Calculated properties

* ThAu2 in P6/mmm: r2SCAN energy of formation -0.78 eV/atom
* LiMg$_{2}$CoO$_{4}$ in Cmmm: r2SCAN+rVV10 energy of formation -2.40 eV/atom
* 321 MAX phase Nb$_{3}$CAs$_{2}$: r2SCAN energy of formation -0.78 eV/atom
* MoAlB MAB phase: r2SCAN+rVV10 energy of formation -0.48 eV/atom; vs experiment: formation enthalpy -132 kJ/mol (layered orthorhombic MoAlB, ceramic, 298 K, thermal analysis and calorimetry with literature data for MoB and Al)